formula	symmetry	case	theory	remark	result	measured
tetragonal magnesium manganese silicide MgMnSi	#129	-	OFR2	-	density of states within about 0.2 eV of the Fermi energy 0.524 states/eV per atom; spin polarisation of the electronic states near the Fermi level -23.70 %; largest local spin magnetic moment μ$_{spin}$ 2.053 Bohr magnetons	-
monoclinic ordered Ga$_{0.5}$Al$_{0.5}$As	#12	-	B3LYP	-	theoretical bandgap 1.25 eV	-
orthorhombic silver lithium indium telluride AgLiIn$_2$Te$_4$	#42	-	PBEsol	-	energy relative to the I$\bar{4}$ ordering 8.045 meV/atom	-
monoclinic Se$_2$S	#4	-	r2SCAN+D3(BJ)	doubtful	electron effective mass 0.47 m₀	-
trigonal Zn$_3$Mg$_3$S$_4$Se$_2$	#156	uniaxial [1$\bar{1}$00] strain of -1%	PBEsol	-	directionally averaged hole effective mass (harmonic mean) 0.444 m₀; strain-induced change in total energy 0.487 meV/atom; uniaxial stress (tension positive) -0.632 GPa	-
tetragonal AlTi$_4$W$_5$ intermetallic	#123	-	r2SCAN	-	density 12.00 g/cm³; average nearest-neighbour interatomic distance 2.725 Å; length of lattice vector a 3.257 Å; cell parameter along the c axis 14.85 Å; ⟨d$_{NN}$⟩ (Al site, 8-fold coordination) 2.672 Å	-
monoclinic Sc$_3$CuPd intermetallic	#10	-	PBEsol	-	theoretical bandgap 0.00 eV	-
orthorhombic niobium nickel germanide NbNiGe	#62	-1% isotropic strain within the (001) plane	PBEsol	-	theoretical bandgap 0.00 eV	-
hexagonal niobium vanadium telluride Nb$_3$VTe$_8$	#187	-	r2SCAN+D3(BJ)	-	E$_f$ -0.50 eV/atom	-
rhombohedral lanthanum nickel aluminum oxide La$_2$NiAlO$_6$	#148	antiferromagnetic order between adjacent (10$\bar{1}$0) planes	HISS	-	theoretical bandgap 3.11 eV	-
GaAl3N2As2	Cm	-1.5% biaxial strain in the (010) plane	PET-MAD-S 1.6 (machine-learned potential)	-	strain-induced change in total energy 4.714 meV/atom; ⟨σ$_∥$⟩ (tension positive) -3.200 GPa	-
tetragonal perovskite lead titanate	-	-	r2SCAN+SOC	-	cell volume per atom 13.3 A^3/atom	volume = 12.66 Å³/atom (90 K, diffraction)
trigonal vanadium platinum silicide VPt$_4$Si$_5$	#156	+2.4% isotropic strain within the (0001) plane	r2SCAN	-	cell volume per atom 16.6 A^3/atom	-
monoclinic Ag$_5$Au$_2$ intermetallic	#12	+1% isotropic strain within the (100) plane	EAM (force field)	-	cell volume per atom 17.1 A^3/atom	-
trigonal MnTiHfSr$_3$O$_9$	#156	-	PBEsol	-	largest local spin magnetic moment μ$_{spin}$ 2.626 Bohr magnetons	-
rhombohedral InCdZn$_2$Ca$_2$Ba	#160	-	PBEsol	-	C$_{33}$ 31.82 GPa; C$_{44}$ 15.27 GPa; ν (Hill average) 0.283; isotropic aggregate V$_P$ 3.295 km/s; polycrystalline transverse sound velocity 1.811 km/s; elastic Debye temperature θ$_D$ 196.3 K	-
cubic calcium aluminum tin oxide Ca$_6$AlSnO$_2$	#225	-	SOGGA	-	cell volume per atom 21.8 A^3/atom	-
orthorhombic plutonium germanide PuGe	#62	-	PBEsol	-	density 11.90 g/cm³; average nearest-neighbour interatomic distance 2.783 Å; length of lattice vector a 8.453 Å; lattice parameter b 3.978 Å; ⟨d$_{NN}$⟩ (Ge site, 2-fold coordination) 2.623 Å	-
ULa2O6	P-3m1	-	HSE06	-	electron effective mass 3.50 m₀	-
W2CrSe4Te2	P3m1	+1.5% biaxial strain in the (0001) plane, other dimensions held	HSE06	-	theoretical bandgap 1.08 eV	-
C9H5N	P-1	-	HSE06+D3(BJ)	-	theoretical E$_g$^dir 3.889 eV; directionally averaged hole effective mass (harmonic mean) 3.084 m₀	-
monoclinic InAuGeSe$_2$S$_2$	#5	uniaxial [100] strain of -0.8%	r2SCAN	-	electron effective mass 0.16 m₀	-
trigonal NiRbO$_6$I	#149	-	HSE06	doubtful	electron effective mass 2.76 m₀	-
Zr4NiGaN2	P-6m2	-	BEEF-vdW	-	E$_f$ -1.00 eV/atom	-